Calculated properties

* Sr4Rh [Cmce]: r2SCAN meta-GGA plasma energy (a) 2.5 eV, plasma energy (b) 2.7 eV, plasma energy (c) 2.5 eV
* La2NiPt3Si4 [P-4m2, tetragonal]: PBEsol + SOC plasma energy 3.9 eV, root mean square Fermi speed 0.41 ×10⁶ m/s, states of both spins at Fermi level 0.62 per eV per atom, electron phonon coupling lambda 0.72, transport electron phonon coupling 0.78, phonon energy below which half of the transport coupling lies 11 meV
* Hf2N2Zr [R-3m, rhombohedral]: r2SCAN meta-GGA plasma energy (a) 3.0 eV, plasma energy (c) 4.2 eV
* C49 HfSi2 [Cmcm]: r2SCAN meta-GGA plasma energy 4.0 eV, root mean square Fermi speed 0.67 ×10⁶ m/s, states of both spins at Fermi level 0.21 per eV per atom, electron phonon coupling lambda 0.25, transport electron phonon coupling 0.25, phonon energy below which half of the transport coupling lies 26 meV [experimental value: plasma energy = 1.5 eV (Drude parameters from optical data collated by Nava et al.)]
* Ge2LaLi [Pnma, orthorhombic]: r2SCAN meta-GGA plasma energy (a) 1.7 eV, plasma energy (b) 2.6 eV, plasma energy (c) 1.5 eV
* BaPd4B [Pnma]: r2SCAN meta-GGA plasma energy 2.8 eV, root mean square Fermi speed 0.48 ×10⁶ m/s, coupling weighted logarithmic mean phonon energy 14 meV, coupling weighted root mean square phonon energy 26 meV, lambda times mean square phonon energy 120 meV², phonon energy below which half of lambda lies 12 meV
* Sc3P2Te [P63/mmc]: PBEsol + SOC plasma energy (a) 3.8 eV, plasma energy (c) 0.59 eV
* LaOs2Si2 [I4/mmm]: r2SCAN meta-GGA plasma energy 4.2 eV, root mean square Fermi speed 0.55 ×10⁶ m/s, states of both spins at Fermi level 0.40 per eV per atom, electron phonon coupling lambda 0.26, transport electron phonon coupling 0.29, phonon energy below which half of the transport coupling lies 14 meV
* CuGe4Pd3Sr2 [P-4m2, tetragonal]: r2SCAN meta-GGA plasma energy 4.9 eV, root mean square Fermi speed 0.60 ×10⁶ m/s, states of both spins at Fermi level 0.50 per eV per atom, electron phonon coupling lambda 0.68, transport electron phonon coupling 0.72, phonon energy below which half of the transport coupling lies 8.7 meV
* LaPt [Cmcm, orthorhombic]: r2SCAN meta-GGA plasma energy (a) 5.2 eV, plasma energy (b) 4.6 eV, plasma energy (c) 6.1 eV
* Al3Zr4 [P6/mmm, hexagonal]: r2SCAN meta-GGA plasma energy (a) 3.3 eV, plasma energy (c) 5.0 eV
* ThCu2Si2 [I4/mmm]: PBEsol + SOC plasma energy 3.6 eV, root mean square Fermi speed 0.55 ×10⁶ m/s, states of both spins at Fermi level 0.27 per eV per atom, electron phonon coupling lambda 0.25, transport electron phonon coupling 0.26, phonon energy below which half of the transport coupling lies 13 meV